When MnFePtCo (Pmmm) is calculated with r2SCAN+rVV10, the net magnetic moment μ is 0.00 μB/atom.

When PdSn4 (Ccce) is calculated with DFT-PBEsol, the formation energy per atom is -0.30 eV atom⁻¹. Experiment gives it a formation enthalpy of -135 kJ/mol.

When smithsonite (ZnCO3) (R-3c) (under 15 GPa) is calculated with DFT-PBEsol, the volumetric strain is -9.093 %.

When Cd2SnZnO4 (Pmm2) (-1.5% uniaxial deformation along [001]) is calculated with PBE+D3(BJ), the unit-cell edge length a is 3.579 angstrom, the b is 7.467 angstrom, the cell parameter along the c axis is 4.641 angstrom, the ρ is 6.332 g/cm^3, the mean nearest-neighbour distance is 2.068 angstrom and the shortest Cd–neighbor distance in the first coordination shell is 2.157 angstrom.

We ran DFT-PBE on a sheet of HfNI (remark: without LO-TO splitting) and found that its ω_max(Γ) is 648 cm-1.

When Sc3In2N5 (Immm) is calculated with PET-OMat-S (machine-learned potential) (remark: without LO-TO splitting), the ω_max(Γ) is 582 cm-1.

When Sb2FeGaO6 (R3) (-4.5% biaxial strain in the (0001) plane) is calculated with DFT-PBE, the highest spin magnetic moment among all atomic sites is 3.912 μB, the energy difference ΔE with respect to the unstrained lattice is 44.09 meV/atom and the direction-averaged in-plane stress σip (positive for tension) is -12.50 GPa.

When cubic NbC is calculated with DFT-PBE, the bulk modulus K is 302 GPa. When NbC (Fm-3m) is measured, the bulk modulus is 296 GPa.

We ran DFT (r2SCAN) on LaWSb3 (Pbcm) and found that its electronic density of states near the Fermi level (within about 0.4 eV) is 0.482 states/eV per atom.

We ran BLYP on BaSrTi2O6 (Imm2) and found that its me* is 0.87 mₑ.

We ran DFT-PBEsol on MgCaO2 (R-3m) (+2% biaxial strain in the (11-20) plane, other dimensions held) and found that its me* is 0.35 mₑ.

We ran DFT-PBEsol on ordered PbZr0.5Ti0.5O3 (Pmm2) (under biaxial strain of -0.8% in the (001) plane) (remark: doubtful) and found that its me* is 1.01 mₑ.

We ran DFT-PBEsol on Mg2GeO2Se2 (Cm) and found that its volume is 20.0 Å³ per atom.

When beta-Si3N4 (initialized in the P63 phase) is calculated with DFT-PBE (remark: doubtful: it includes the strain energy of another functional's geometry), the formation energy per atom is -1.10 eV atom⁻¹. Measurements on Si3N4 (P63/m) find a formation enthalpy of -1.226 eV/atom (powder, 298.15 K, fluorine combustion calorimetry).

When SrTiO3 (P4mm) is calculated with DFT-PBEsol (remark: doubtful), the birefringence n∥ − n⊥ relative to the optic axis is -0.030. As measured, SrTiO3 (phase not stated) has a size of the birefringence of 0.001 (single crystal, 99% 18O-substituted, ferroelectric, approximate low-temperature maximum, zero field, rotating analyzer).

When ordered PtCoSi0.5Ge1.5 (Pm) is calculated with DFT (r2SCAN) (remark: doubtful: it includes the strain energy of another functional's geometry), the formation energy per atom is -0.35 eV atom⁻¹.